{"compound": "MoReSe4", "system": "sheet, on the lattice of MoReS4", "method": "PBEsol", "average DOS within approximately ±0.2 eV of the Fermi level [states/eV per atom]": 0.374}
{"compound": "TlPbClI2", "space_group": "P4/mmm", "system": "pressurized to 3 GPa", "method": "PBEsol", "calculated E_gap [eV]": 0.4}
{"compound": "CdO", "system": "sheet", "method": "PBE+D3(BJ)", "remark": "without LO-TO splitting", "highest phonon wavenumber at q = 0 (without LO–TO splitting) [cm^-1]": 364}
{"compound": "pseudobrookite MgTi2O5", "method": "PET-MAD-S 1.6 (machine-learned potential)", "cell volume per atom [Å³/atom]": 11, "lab value": "volume = 11.37 Å³/atom (diffraction)"}
{"compound": "double perovskite Ba2YNbO6", "method": "r²SCAN", "wavenumber of the lowest-lying optical phonon at the Brillouin zone centre (negative if imaginary) [cm^-1]": -78.46}
{"compound": "Ge2Si", "space_group": "Imma", "system": "+2.25% shear deformation between [001] and [100]", "method": "GFN1-xTB (tight binding)", "calculated E_gap [eV]": 0.2}
{"compound": "HfTa2Nb4N7", "space_group": "Cm", "method": "vdW-DF-C09", "average DOS within approximately ±0.4 eV of the Fermi level [states/eV per atom]": 0.363}
{"compound": "CdSSe4", "space_group": "Pmn21", "system": "+1.6% uniaxial strain along [100], other dimensions held", "method": "r²SCAN+D3(BJ)", "mean nearest-neighbor separation [angstrom]": 2.349, "min. Se–1NN distance [angstrom]": 2.138, "maximum first-shell bond length around selenium [angstrom]": 2.935}
{"compound": "Sb2GaAs3", "space_group": "I-4m2", "method": "LDA", "ρ [g/cm3]": 5.465, "mean nearest-neighbor separation [angstrom]": 2.584, "lattice parameter a [angstrom]": 3.946, "unit cell dimension c [angstrom]": 21.00, "average Sb-site bond length (4 nearest neighbors) [angstrom]": 2.751}
{"compound": "ordered Ca0.5Sr0.5ZrO3", "space_group": "P4/mmm", "system": "pressurized to 15 GPa", "method": "PBEsol", "relative volume variation [%]": -7.406}
{"compound": "HgGaTe2", "space_group": "P-6m2", "system": "fixed InGaTe2 cell", "method": "vdW-DF", "average DOS within approximately ±0.2 eV of the Fermi level [states/eV per atom]": 0.489}
{"compound": "Sr3FeGe5O14", "space_group": "C2", "method": "PBE+U", "magnetic moment [μB per atom]": 0.2}